Simulation summary

Crystal, Symmetry, Case, Functional, Result, experimental value
CuSiO3·H2O, R-3, -, r2SCAN0, formation energy -1.81 eV per atom, formation enthalpy -324.8 kcal/mol for CuSiO3(H2O) (dioptase)
Heusler Co2TiGa, -, -, r²SCAN, volume 12.4 Å³ per atom, volume 12.47 Å³/atom (diffraction)
CsAg5Te3, P42/mnm, structure relaxed with r2SCAN+rVV10, r2SCANh, calculated band gap 0.64 eV, -
CsLaP4O12, P21, structure relaxed at the r²SCAN level, HSE06, calculated band gap 7.17 eV, -
RbFeMo2O8, P-3m1, -, r2SCAN+U, volume 17.6 Å³ per atom, -
Ta5Ge3, I4/mcm, -, r2SCAN+D3, formation energy -0.45 eV per atom, -
Hg3AsS4Br, P63mc, -, MS2, formation energy -0.22 eV per atom, -
Bi3O4Cl, C2/c, -, PBE0, lattice constant a 19.501 Å; lattice constant b 5.708 Å; lattice constant c 5.757 Å; cell angle β 105.38 degrees, -